Calculated properties

When Hf₃Ge₂ (P4/mbm) is calculated with MS2, the unit-cell edge length a is 7.072 Å and the unit-cell parameter c is 3.642 Å. As measured, it has a = 7.06, c = 3.72 Å (U3Si2 type).

When TaCl₃ (C2/m) is calculated with vdW-DF2, the unit-cell edge length a is 6.358 Å, the b is 10.147 Å, the unit-cell parameter c is 6.519 Å and the β is 106.59 deg.

When orthorhombic Ag₈SnSe₆ is calculated with RPBE (remark: it relaxed far from the starting structure), the unit-cell edge length a is 8.106 Å, the b is 8.143 Å and the unit-cell parameter c is 11.758 Å. In the lab, Ag8SnSe6 (Pmn21) shows a = 11.07 Å (β', 298 K, on the paper's own axes).

When Re₂O₇ (P2₁2₁2₁) is calculated with PBE0 (remark: it relaxed far from the starting structure), the unit-cell edge length a is 5.535 Å, the b is 12.926 Å and the unit-cell parameter c is 16.399 Å. In the lab, it shows a = 5.448, b = 12.508, c = 15.196 Å (diffraction, on the paper's own axes).

We ran revPBE on LuCo₃ (R-3m) and found that its unit-cell edge length a is 4.974 Å and its unit-cell parameter c is 24.195 Å. In the lab, LuCo3 (R-3m) shows a = 4.955, c = 24.101 Å (PuNi3 type, X-ray diffraction).

When NaCl-type LaTe is calculated with vdW-DF-cx, the unit-cell edge length a is 6.406 Å. When it is measured, a = 6.429 Å (NaCl type).

We ran PBEsol on B1 RbF and found that its unit-cell edge length a is 5.611 Å. In the lab, it shows a = 5.64 Å (298 K).

When TmPt₂ (Fd-3m) is calculated with LDA, the unit-cell edge length a is 7.482 Å. Experimentally, it has a = 7.556 Å (MgCu2 type (C15)).

We ran HSE06+D3 on argyrodite (Ag₈GeS₆) and found that its unit-cell edge length a is 14.967 Å, its b is 7.348 Å and its unit-cell parameter c is 10.432 Å. Measurements on it find a = 15.147, b = 7.469, c = 10.584 Å (powder X-ray diffraction, on the paper's own axes).

We ran HSE06+D3 on Pb₂O₃ (P2₁/c) and found that its unit-cell edge length a is 7.516 Å, its b is 5.595 Å, its unit-cell parameter c is 7.761 Å and its β is 113.08 deg.

We ran revPBE+D3 on pyrite-type PtSb2 (Pa-3) and found that its unit-cell edge length a is 6.434 Å. Measurements on PtSb2 (Pa-3) find a = 6.44 Å.

We ran r2SCAN on Mo₂N (I4₁/amd) and found that its unit-cell edge length a is 4.256 Å and its unit-cell parameter c is 7.922 Å. As measured, Mo2N (I41/amd) has a = 4.204 Å (β, tetragonal).